formula	space group	case	theory	result	experimental value
Nb5HfN6	C2/m	+1.5% axial strain in the [100] direction	DFT (PBE)	volume 11.1 Å^3/atom	-
SnCdTe2	R-3m	+2.25% shear strain between [0001] and [11-20]	PET-OMat-S (machine-learned potential)	strain-induced change in total energy 0.804 meV/atom; τ 0.376 GPa	-
InAl3As4	R3m	-	MS2	computed Eg^dir 1.261 eV	-
TiNbSrBaO6	P4mm	-	DFT (PBEsol)	D(E) averaged from about 0.2 eV below to about 0.2 eV above EF 0.196 states/eV per atom	-
PdCoFe	Imm2	-	DFT (PBEsol)	volume 12.3 Å^3/atom	-
Sn2Ga5NiTm2	P4mm	-	DFT (PBE)	volume 20.6 Å^3/atom	-
ordered Cd0.625Mg0.375Te	Cm	-	PET-OMAD-S (machine-learned potential)	bulk elastic modulus 38 GPa	-
ordered ReSe1.5Te0.5	P3m1	-	r2SCAN+rVV10	D(E) averaged from about 0.2 eV below to about 0.2 eV above EF 0.862 states/eV per atom	-
NbYO4	P-4m2	pressurized to 3 GPa	r2SCAN+rVV10	computed Eg^dir 2.613 eV	NbYO4 (monoclinic fergusonite, C2/c) at ambient pressure: band gap 4.56 eV (powder, 300 K, diffuse reflectance)
beta-Y2Si2O7	C2/m	-	DFT (PBEsol)	computed Eg^dir 4.826 eV	-
Fe3NiN	Pm-3m	-	RPBE	net magnetic moment μ 1.64 μB per atom	saturation moment per atom 1.43 μB (powder)
Al8Fe4Gd	I4/mmm	(001) biaxial strain, ε = -0.8%	MACE-MPA-0 (machine-learned potential)	strain-induced change in total energy 1.541 meV/atom; average in-plane stress (tensile positive) -2.135 GPa	-